First-principles data

Ruddlesden-Popper Ba2ZrO4 [I4/mmm]
functional: PBE
atomic volume: 17.2 A^3/atom
experiment: volume = 17.16 Å³/atom (diffraction)

orthorhombic Ba2RbCsBr6 [Immm]
functional: r2SCAN
calculated density: 3.54 g cm⁻³
energy relative to competing phases: 66 meV/atom
E_coh: 3.63 eV/atom

triclinic NaCo2P2O8 [P1]
functional: r2SCAN
ΔE_f: -1.97 eV/atom

Hg3Cl2 [Pa-3]
functional: r2SCAN+rVV10
calculated density: 6.56 g cm⁻³
energy relative to competing phases: 152 meV/atom
E_coh: 1.41 eV/atom